Calculated properties

Sn₂ZnNa₂S₆ (Fdd2, No. 43) by r²SCANh → lattice constant a 13.031 Å, lattice constant b 23.697 Å, lattice constant c 7.327 Å; vs experimental value: a = 12.951, b = 23.58, c = 7.285 Å (293 K, diffraction, on the paper's own axes)
CoB (Pnma, No. 62) by r²SCAN+D4 → lattice constant a 5.095 Å, lattice constant b 3.036 Å, lattice constant c 3.871 Å; vs experimental value: a = 5.25, b = 3.042, c = 3.956 Å (powder X-ray diffraction, on the paper's own axes)